compound; symmetry; experimental value; method; volume per atom [Å³/atom]
ZrS; P4/nmm; volume = 19.88 Å³/atom (diffraction); PBEsol; 17.3